Experimentally, Ni (Fm-3m) has a C12 of 150 GPa (10 MHz pulse-echo), a C44 of 118.5 GPa (298 K), an ordered moment of 0.62 μB (for Ni, neutron scattering), a Poisson's ratio of 0.31 (fcc, 298 K), a longitudinal speed of sound of 5.63 km/s (293 K, isotropic solid) and a transverse speed of sound of 2960 m/s, or 2.96 km/s (from measured elastic properties). At the DFT (PBEsol) level, γ-Ni shows a C12 of 186.8 GPa, a C44 of 152.4 GPa, a maximum local spin moment of 0.649 Bohr magnetons, a Poisson's ratio (Voigt–Reuss–Hill average) of 0.295, a longitudinal sound speed in the polycrystalline material of 6.341 km s⁻¹ and a transverse sound velocity vt of the polycrystalline aggregate of 3.417 km s⁻¹.

In experiments on Co (Fm-3m), the C12 is 160 GPa (298 K), the C44 is 92 GPa (298 K) and the Poisson's ratio is 0.337 (β (fcc), 298 K). In experiments on Co (P63/mmc), the transverse speed of sound is 3.1 km/s (293 K). In experiments on Co (cubic close-packed (fcc), nanocrystalline, Fm-3m), the ordered moment is 1.8 μB (film, 21.6 nm, for Co, 300 K, SQUID magnetometry). In experiments on Co (fcc + hcp), the longitudinal speed of sound is 5.749 km/s (polycrystal, cast, mixed 33% fcc and 67% hcp). At the r2SCAN meta-GGA level, Co in Fm-3m shows a C12 of 175.9 GPa, a C44 of 161.5 GPa, a maximum local spin moment of 1.963 Bohr magnetons, a Poisson's ratio (Voigt–Reuss–Hill average) of 0.289, a longitudinal sound speed in the polycrystalline material of 6.241 km s⁻¹ and a transverse sound velocity vt of the polycrystalline aggregate of 3.397 km s⁻¹.

As measured, Fe (Im-3m) has a C12 of 136 GPa (bcc, single crystal, 298 K), a C44 of 117 GPa (298 K, ambient conditions), an ordered moment of 2.18 μB (for Fe, net of 3d and 4s parts, neutron diffraction), a Poisson's ratio of 0.286 (298 K, approximate), a longitudinal speed of sound of 5960 m/s (298 K, Armco iron) and a transverse speed of sound of 3230 m/s, or 3.23 km/s (from measured elastic properties). According to DFT (PBE), ferrite (Fe) has a C12 of 151.8 GPa, a C44 of 102.2 GPa, a maximum local spin moment of 2.248 Bohr magnetons, a Poisson's ratio (Voigt–Reuss–Hill average) of 0.310, a longitudinal sound speed in the polycrystalline material of 6.159 km s⁻¹ and a transverse sound velocity vt of the polycrystalline aggregate of 3.230 km s⁻¹.